Computed values

| formula | symmetry | system | experimental value | functional | remark | result |
|---|---|---|---|---|---|---|
| ZrNbC | P-3m1 | 2 + 2 superlattice | - | HSE06 hybrid DFT | - | density of states within about 0.4 eV of the Fermi energy 0.458 states/eV per atom |
| BaSrGaNbO6 | R-3m | 2 + 2 superlattice | - | r²SCAN+rVV10 | doubtful | electron band mass 1.42 m₀ |
| Ti6HfAl | P-6m2 | 1 + 1 superlattice | - | PET-OMAD-S (machine-learned potential) | - | ΔE_f -0.07 eV/atom |
| PdNi3 | P63/mmc | - | - | GGA-PBEsol | - | ΔE_f 0.05 eV/atom |
| BaPbTi2S6 | P4/mmm | 2 + 2 superlattice | - | HSE06 hybrid DFT | - | atomic volume 21.7 Å³ per atom |
| YGaGe | P2/m | 1 + 1 superlattice | - | r2SCAN meta-GGA | - | density of states within about 0.4 eV of the Fermi energy 0.331 states/eV per atom |
| CaRhSi | P4/nmm | - | - | HSE12 | - | density of states within about 0.4 eV of the Fermi energy 0.331 states/eV per atom |
| SrCaMgGa7 | P-4m2 | 2 + 2 superlattice | - | GGA-PBEsol | - | atomic volume 20.8 Å³ per atom |
| C49 TiSi2 | - | - | density 3.9 g/cm³ (C49); TiSi2 (Cmcm): a = 3.55, b = 13.49, c = 3.55 Å (film, X-ray diffraction, on the paper's own axes) | r2SCAN meta-GGA | - | unit-cell edge length a 3.529 Å; unit-cell parameter b 13.53 Å; unit-cell parameter c 3.565 Å; density ρ 4.059 g/cm^3; average nearest-neighbour interatomic distance 2.489 Å; average nearest-neighbor distance around Ti (CN = 10) 2.659 Å |
| MnFe2Ge | P4/mmm | - | - | PET-OMat-S (machine-learned potential) | - | bulk modulus B 168 GPa |
| ordered CaPd2Sn0.5Ge0.5Si | P4mm | 1 + 1 superlattice | - | rMS-RPBEl | doubtful: it includes the strain energy of another functional's geometry | ΔE_f -0.73 eV/atom |
| Ir3Rh3Sn2 | R-3m | 1 + 1 superlattice | - | PET-OMAD-S (machine-learned potential) | - | ΔE_f -0.13 eV/atom |
| IrRh2Al3 | P4/mmm | - | - | HSE12s | - | computed bandgap energy 0.00 eV |
| Pt2B | P63/mmc | - | - | PET-OMat-S (machine-learned potential) | - | atomic volume 13.0 Å³ per atom |
| ZnCd5SeSTe4 | P3m1 | 1 + 1 superlattice | - | SCAN+rVV10 | doubtful: it includes the strain energy of another functional's geometry | ΔE_f -0.50 eV/atom |
| Ga2VPO8 | P-4 | 2 + 2 superlattice | - | GGA-PBEsol | - | E_onset (α = 10 μm⁻¹) 3.785 eV; 589 nm reflectivity 8.589 %; optical constant n at 589 nm 1.829; k (589 nm) 0.000; optical constant n at 193 nm 1.778; k (193 nm) 0.749 |